Computed values

optB88-vdW run on orthorhombic BaSrAg2AsSb (Imm2, orthorhombic) (remark: doubtful: it includes the strain energy of another functional's geometry) finished: formation energy = -0.86 eV/atom
DFT (r2SCAN) run on wurtzite CdTe (P63mc), (10-10) surface, 15.8 Å film finished: surface energy = 0.24 J/m2
hybrid DFT (HSE06) run on cubic Gd-Au-Cu compound GdAuCu4 (F-43m, cubic), neutral Cu-on-Au antisite defect (CuAu), 24-atom supercell, referenced to the pure elements (remark: doubtful: it includes the strain energy of another functional's geometry) finished: formation energy = 0.95 eV
DFT (r2SCAN) run on orthorhombic Y-Cu-Sn compound Y4CuSn8 (Pmm2, orthorhombic), Sc at the Y position (ScY) (site 3 of 4), 1 out of 8 finished: lattice constant a = 4.315 Å, lattice constant b = 4.375 Å, lattice constant c = 17.21 Å, mean distance from the doped site to its 10 nearest neighbours = 3.212 Å, change in volume per atom = -1.236 %
DFT (r2SCAN) run on (101)-oriented tetragonal ordered TiIn0.8Al0.2 surface (P4/mmm, tetragonal), t_film = 8.7 Å finished: work function = 3.67 eV
DFT (r2SCAN) run on (100)-oriented tetragonal Rh-Pt-Ni compound RhPtNi2 surface (I-4m2, tetragonal), t_film = 3.6 Å finished: magnetic moment = 0.92 μB/atom
DFT (r2SCAN) run on (100)-oriented monoclinic Co-Ni-Cu compound CoNi4Cu5 surface (C2/m, monoclinic), t_film = 6.2 Å finished: surface energy = 2.14 J/m2
optB88-vdW run on tetragonal Ni-Au-In compound NiAu2In (P4/mmm, tetragonal) finished: density of states within about 0.4 eV of the Fermi level = 0.469 states/eV per atom
rev-vdW-DF2 run on monoclinic Ta-Nb-Mo compound TaNb5Mo6 (C2/m, monoclinic), Hf at the Nb position (HfNb) (site 3 of 3), 1 out of 10 (remark: doubtful: it includes the strain energy of another functional's geometry) finished: substitution energy = 0.22 eV
DFT-PBEsol run on HfZr2Tl6Ga3 (Fmmm) finished: longitudinal speed of sound in a polycrystal = 3.481 km/s, transverse speed of sound in a polycrystal = 1.912 km/s, elastic Debye temperature = 229.2 K
optB86b-vdW run on Ge6SSe4Te (P3m1) finished: computed widest gap near the Fermi level = 0.253 eV, computed gap between filled and empty levels = 0.253 eV
HSE12s run on Mg2Si (Fm-3m), (311) surface, 22.9 Å film finished: computed band gap = 0.35 eV [observed: bulk Mg2Si (Fm-3m): band gap = 0.77 eV (extrapolated to 0 K)]
mTASK run on hexagonal KBaSb (potassium barium antimonide) (P6_3/mmc, hexagonal), (11-20) face, t_film = 8.9 Å finished: ionization potential = 2.32 eV
rev-vdW-DF2 run on hexagonal ZrSe2 (zirconium selenide) (P6_3mc, hexagonal), sheet, N = 3 layers (remark: doubtful) finished: electron affinity = 5.51 eV [observed: ZrSe2 (P-3m1): electron affinity = 5.02 eV ((001) face, photoemission threshold minus known band gap)]
DFT (r2SCAN) run on orthorhombic La2PtGe3 (lanthanum platinum germanide) (Pmm2, orthorhombic), Ba at the La position (BaLa) (next to 10 Ge and 2 Pt), 1 out of 8 finished: lattice constant a = 4.370 Å, lattice constant b = 4.420 Å, lattice constant c = 7.374 Å, mean distance from the doped site to its 12 nearest neighbours = 3.380 Å, change in volume per atom = 1.895 %
DFT (LDA) run on orthorhombic Mg2GaPN4 (Pmn2_1, orthorhombic) (remark: doubtful: it includes the strain energy of another functional's geometry) finished: formation energy = -1.08 eV/atom
hybrid DFT (HSE06) run on MgZr2Sn (I4/mmm), (100) surface, 4.3 Å film finished: work function = 3.80 eV
WC run on NbV2C2 (R-3m), neutral C vacancy, 35-atom cell, from the pure elements (remark: doubtful: it includes the strain energy of another functional's geometry) finished: formation energy = 1.74 eV
RS-DDH run on α-BiFeO3 finished: computed widest gap near the Fermi level = 2.568 eV, computed gap between filled and empty levels = 2.568 eV, largest spin moment on one atom = 4.004 μB [observed: ordered moment = 3.8 μB (for Fe, approximate)]
rVV10 run on monoclinic BiIn3Sb2Te9 (Cm, monoclinic), sheet, layer count 1 (remark: doubtful) finished: electron affinity = 5.06 eV
optB88-vdW run on tetragonal LaRuGe3 (lanthanum ruthenium germanide) (I4mm, tetragonal), (100) face, t_film = 6.6 Å finished: work function = 4.03 eV
BEEF-vdW run on SrPd6Si4 (P-6m2), neutral Si-on-Pd antisite (11-fold site), 33-atom cell, from the pure elements (remark: doubtful: it includes the strain energy of another functional's geometry) finished: formation energy = 2.27 eV
DFT (r2SCAN) run on trigonal Sr2Au6Ge3 (strontium gold germanide) (P31m, trigonal), neutral Au vacancy (VAu) (10-fold site), 33-atom supercell, referenced to the pure elements (remark: doubtful: a label or description may not fit the structure that was computed) finished: formation energy = 0.75 eV
hybrid DFT (HSE06) run on α-PbO2-type GeO2 (Pbcn, orthorhombic), P at the O position (PO), 1 out of 16 (remark: doubtful: it includes the strain energy of another functional's geometry) finished: substitution energy = 7.26 eV
BEEF-vdW run on RhCoZnGa (F-43m), In substituting for Ga, 1 in 8 finished: substitution energy = 0.98 eV
mTASK run on TaNbO5 (C2), neutral Nb vacancy, 28-atom cell finished: net spin moment of the cell = 0.999 μB, largest spin moment on one atom = 0.476 μB
PET-OMat-S (machine-learned potential) run on monoclinic AlGaS2Se (Cm, monoclinic) finished: volume = 23.6 Å³/atom
DFT-PBEsol run on (101)-oriented tetragonal Tl2MnCl2Br4 surface (I4/mmm, tetragonal), t_film = 22.8 Å finished: surface energy = 0.06 J/m2
hybrid DFT (HSE06) run on In3AlP2As2 (P3m1), Se substituting for As (next to 4 In), 1 in 8 (remark: doubtful: it includes the strain energy of another functional's geometry) finished: substitution energy = 0.45 eV
DFT (LDA) run on orthorhombic Pd-Ag-Zn compound Pd8AgZn2 (Immm, orthorhombic) (remark: doubtful: it includes the strain energy of another functional's geometry) finished: formation energy = -0.14 eV/atom
DFT (r2SCAN) run on tetragonal HfGeO4 (I4_1/a, tetragonal), Mg at the Hf position (MgHf), 1 out of 4 finished: net spin moment of the cell = 2 μB, largest spin moment on one atom = 0.229 μB
rVV10 run on TaSnS3Se (P3m1), neutral Se vacancy, 24-atom cell finished: density of states within about 0.4 eV of the Fermi level = 0.302 states/eV per atom